Crystal	Space group	expt.	Method	V/N [Å^3/atom]
NbTaHf2C4	C2/m	-	PBE	11.9
AlIn3As3Sb	Amm2	-	r2SCAN	28.6
Mg4SnSiO8	F-43m	-	MACE-MPA-0 (machine-learned potential)	10.8
Pb2SeS	P4/mmm	-	SCAN	27.7
thallium tetrafluoroaluminate	P4/mmm	volume 13.87 Å³/atom (diffraction)	SevenNet-l3i5 (machine-learned potential)	14.8
Cd3AlMg3	Cm	-	PET-OMat-S (machine-learned potential)	21.4
CuCo2	P-3m1	-	MEAM (force field)	11.4
VTiGe2	Pmm2	-	PBE	15.5